Simulation summary

| crystal | symmetry | system | experiment | method | result |
|---|---|---|---|---|---|
| Ba2WO5 | Pnma | Fe substituting for W, 1 in 4 | undoped Ba2WO5 (Pnma): band gap = 3.9 eV (powder, UV-vis diffuse reflectance) | PBEsol | calculated max. energy gap near E<sub>F</sub> 1.219 eV; calculated ε(lowest unoccupied) − ε(highest occupied) 0.000 eV |
| cubic As1 P3 Rh4 Ti4 | P-43m | - | - | PET-OMAD-S (machine-learned potential) | transverse wave speed c<sub>T</sub> in a polycrystalline solid 3.022 km/s; Debye temperature from elastic wave velocities 403.8 K |
| tetragonal Pd4 Ti4 Zn1 | I4/mmm | neutral zinc-on-titanium antisite (Zn<sub>Ti</sub>), supercell size: 27 atoms | - | PBEsol | electronic density of states near the Fermi level (within about 0.4 eV) 0.898 states/eV per atom |
| NaCl-type ScS | - | selenium substituting for sulfur (Se<sub>S</sub>), doped with 6.25% selenium | - | r2SCAN | electronic density of states near the Fermi level (within about 0.4 eV) 0.541 states/eV per atom |